Computed values

Formula & Symmetry & System & measured & Theory & Result \\
\hline
Pb2TiRuO6 & P4/mmm & - & - & DFT (LDA) & density 9.363 g/cm³; mean distance to the nearest neighbour 2.090 Å; lattice constant a 5.526 Å; lattice constant c 3.830 Å; mean distance from the Pb site to its 12 nearest neighbours 2.745 Å \\
Fe3NiP4 & No. 8 & - & - & DFT-PBE & density 6.431 g/cm³; mean distance to the nearest neighbour 2.279 Å; lattice constant a 6.165 Å; lattice constant b 6.309 Å; lattice constant c 4.649 Å; β of the conventional cell 90.58 ° \\
ZrSe2 & I41/amd & - & ZrSe2 (P-3m1): density 5.47 g/cm³ & r2SCAN+D3(BJ) & density 5.257 g/cm³; mean distance to the nearest neighbour 2.660 Å; lattice constant a 5.319 Å; lattice constant c 11.13 Å; shortest distance from Zr to another atom 2.660 Å \\
quartz-type GeO2 & - & - & density 4.25 g/cm³ (hexagonal, 298 K), a = 4.972, c = 5.648 Å (quartz type) & DFT-PBEsol & density 4.245 g/cm³; mean distance to the nearest neighbour 1.769 Å; lattice constant a 4.980 Å; lattice constant c 5.716 Å; mean distance from the Ge site to its 4 nearest neighbours 1.772 Å \\
Nb6PbGe & No. 187 & - & - & DFT-PBEsol & density 9.745 g/cm³; mean distance to the nearest neighbour 2.827 Å; lattice constant a 5.832 Å; lattice constant c 4.844 Å; mean distance from the Nb site to its 12 nearest neighbours 2.929 Å \\
ZrS2 & No. 14 & - & ZrS2 (C6 (CdI2 type), P-3m1): density 3.87 g/cm³ (298 K) & DFT-PBEsol & density 4.328 g/cm³; mean distance to the nearest neighbour 2.520 Å; lattice constant a 6.044 Å; lattice constant b 6.342 Å; lattice constant c 6.303 Å; β of the conventional cell 99.31 ° \\
AlBAs2 & No. 187 & - & - & PBE+D3(BJ) & density 3.655 g/cm³; mean distance to the nearest neighbour 2.193 Å; lattice constant a 3.799 Å; mean distance from the As site to its 3 nearest neighbours 2.193 Å \\
Sn2Pb3Si3 & No. 160 & - & - & DFT-PBEsol & density 7.083 g/cm³; mean distance to the nearest neighbour 2.715 Å; lattice constant a 3.664 Å; lattice constant c 57.05 Å; mean distance from the Pb site to its 4 nearest neighbours 3.282 Å \\
PtCoSi & No. 156 & - & - & DFT-PBE & density 11.68 g/cm³; mean distance to the nearest neighbour 2.337 Å; lattice constant a 3.921 Å; lattice constant c 6.026 Å; mean distance from the Co site to its first shell of neighbours 2.579 Å \\
ordered CdS0.5Se0.5 & No. 31 & - & - & DFT (r2SCAN) & density 5.138 g/cm³; mean distance to the nearest neighbour 2.574 Å \\
MgSnO2 & No. 129 & - & - & DFT-PBE & density 4.619 g/cm³; mean distance to the nearest neighbour 2.072 Å; lattice constant a 3.921 Å; lattice constant c 8.184 Å \\
pyrite-type PtBi2 & Pa-3 & - & density 13.526 g/cm³ (pyrite, 298 K), a = 6.7 Å (298 K, X-ray powder diffraction) & DFT (r2SCAN) & density 13.12 g/cm³; mean distance to the nearest neighbour 2.798 Å; lattice constant a 6.770 Å; shortest distance from Pt to another atom 2.798 Å \\
SiWO5 & No. 6 & - & - & DFT-PBEsol & density 5.132 g/cm³; mean distance to the nearest neighbour 1.737 Å; lattice constant a 4.982 Å; lattice constant b 3.254 Å; lattice constant c 6.314 Å; β of the conventional cell 112.7 ° \\
ZnCdPbO3 & No. 99 & - & - & r2SCAN+rVV10 & density 7.594 g/cm³; mean distance to the nearest neighbour 2.153 Å; lattice constant a 4.047 Å; lattice constant c 11.56 Å; mean distance from the Pb site to its 4 nearest neighbours 2.346 Å \\
AlBN2 & P3m1 & - & - & DFT (r2SCAN) & density 3.325 g/cm³; mean distance to the nearest neighbour 1.642 Å; lattice constant a 2.857 Å; lattice constant c 4.648 Å; mean distance from the Al site to its 4 nearest neighbours 1.818 Å \\
Li3SbTe4 & No. 38 & - & - & DFT-PBE & density 5.235 g/cm³; mean distance to the nearest neighbour 3.041 Å \\
BiTaC2 & No. 156 & - & - & PBE+D3(BJ) & density 9.896 g/cm³; mean distance to the nearest neighbour 2.171 Å; lattice constant a 3.588 Å; lattice constant c 18.70 Å; mean distance from the Ta site to its first shell of neighbours 2.116 Å \\
PbReS2Se2 & No. 156 & - & - & rev-vdW-DF2 & density 7.522 g/cm³; mean distance to the nearest neighbour 2.588 Å; lattice constant a 3.668 Å; lattice constant c 11.66 Å; mean distance from the Pb site to its 6 nearest neighbours 2.738 Å \\
ordered MoSe1.5Te0.5 & No. 164 & - & - & r2SCAN+D3(BJ) & density 7.124 g/cm³; mean distance to the nearest neighbour 2.562 Å; lattice constant a 3.358 Å; lattice constant c 26.56 Å \\
CdZn2Al2O6 & No. 160 & - & - & DFT-PBEsol & density 5.336 g/cm³; mean distance to the nearest neighbour 1.948 Å; lattice constant a 3.143 Å; lattice constant c 42.91 Å; mean distance from the Al site to its first shell of neighbours 1.947 Å \\
Cs2LiIrC6N6 & No. 225 & +1.2% biaxial strain in the (001) plane & - & DFT-PBEsol & density 3.325 g/cm³; mean distance to the nearest neighbour 1.616 Å; shortest distance from C to its first shell of neighbours 1.172 Å; longest distance from C to its first shell of neighbours 1.174 Å; strain normal to the (001) plane -0.644 % \\
Ge2Sb2STe4 & No. 160 & - & - & rev-vdW-DF2 & density 5.913 g/cm³; mean distance to the nearest neighbour 2.887 Å; lattice constant a 4.155 Å; lattice constant c 52.48 Å; mean distance from the Sb site to its 6 nearest neighbours 3.083 Å \\
Na6MgO4 & No. 186 & - & - & DFT-PBE & density 2.491 g/cm³; mean distance to the nearest neighbour 2.188 Å; lattice constant a 7.669 Å; lattice constant c 5.921 Å; mean distance from the Na site to its first shell of neighbours 2.367 Å \\
GaAl2N3 & P3m1 & - & - & DFT-PBEsol & density 4.256 g/cm³; mean distance to the nearest neighbour 1.901 Å; lattice constant a 3.124 Å; lattice constant c 7.650 Å; mean distance from the N site to its 4 nearest neighbours 1.913 Å \\
Pb2BiTaS6 & C2/m & - & - & DFT-PBE & density 6.491 g/cm³; mean distance to the nearest neighbour 2.577 Å; lattice constant a 12.05 Å; lattice constant b 7.105 Å; lattice constant c 7.221 Å; β of the conventional cell 124.5 ° \\
PbPtCl6 & No. 166 & - & - & DFT-PBE & density 3.638 g/cm³; mean distance to the nearest neighbour 2.423 Å; lattice constant a 11.63 Å; lattice constant c 7.183 Å; mean distance from the Cl site to its first shell of neighbours 2.350 Å \\
Hf3VO8 & No. 65 & - & - & DFT-PBEsol & density 9.780 g/cm³; mean distance to the nearest neighbour 2.111 Å; lattice constant a 7.005 Å; lattice constant b 9.891 Å; lattice constant c 3.502 Å; mean distance from the V site to its 8 nearest neighbours 2.095 Å \\
cubic CsGeI3 & Pm-3m & - & a = 6.05 Å (cubic perovskite, 573 K) & DFT-PBEsol & density 4.810 g/cm³; mean distance to the nearest neighbour 3.179 Å; lattice constant a 5.871 Å; mean distance from the Ge site to its 6 nearest neighbours 2.936 Å \\
HfZrV2O8 & P422 & - & - & DFT-PBEsol & density 6.770 g/cm³; mean distance to the nearest neighbour 1.883 Å; lattice constant a 5.049 Å; lattice constant c 4.807 Å; mean distance from the V site to its 4 nearest neighbours 1.824 Å \\
AlB6N4Sb3 & Cm & - & - & DFT-PBEsol & density 5.048 g/cm³; mean distance to the nearest neighbour 1.815 Å; lattice constant a 7.875 Å; lattice constant b 2.688 Å; lattice constant c 15.96 Å; β of the conventional cell 91.70 ° \\
half-Heusler TbNiSb & - & - & a = 6.304 Å (powder) & DFT-PBEsol & density 9.120 g/cm³; mean distance to the nearest neighbour 2.718 Å; lattice constant a 6.276 Å; mean distance from the Tb site to its 4 nearest neighbours 2.718 Å \\
ordered In0.5Ga0.25Al0.25As & No. 6 & - & - & DFT-PBEsol & density 5.130 g/cm³; mean distance to the nearest neighbour 2.498 Å; lattice constant a 6.819 Å; lattice constant b 4.139 Å; lattice constant c 7.181 Å; β of the conventional cell 90.02 ° \\